Computed values

FeTaF6 [Fm-3m], uniaxial [001] strain of -2% by r²SCAN -> magnetic moment per atom 0.38 μ_B/atom
FeB [Pnma], on the lattice of VB by PBEsol+SOC -> magnetic moment per atom 0.85 μ_B/atom; vs lab value: unstrained FeB (Pnma): saturation moment per atom 0.549 μB (powder, magnetometry)
MnCd3Se4 [P-42m] by LDA -> magnetic moment per atom 0.00 μ_B/atom
Ba2RuZnO6 [Fm-3m], -1% uniaxial strain along [111] by r²SCAN (remark: not the ground state) -> magnetic moment per atom 0.20 μ_B/atom
Fe3GaSi2 [P6/mmm] by BEEF-vdW -> magnetic moment per atom 0.00 μ_B/atom
NaMoTl2F6 [Fm-3m], biaxially strained by +2% in the (111) plane, cell otherwise fixed by DD-r2SCANH -> magnetic moment per atom 0.30 μ_B/atom
CuSiO3 [Pmma] by PBEsol+D3(BJ) (remark: not the ground state) -> magnetic moment per atom 0.20 μ_B/atom
Fe3Co4Ge [P4/mmm], at 2 GPa by HLE17 -> magnetic moment per atom 1.91 μ_B/atom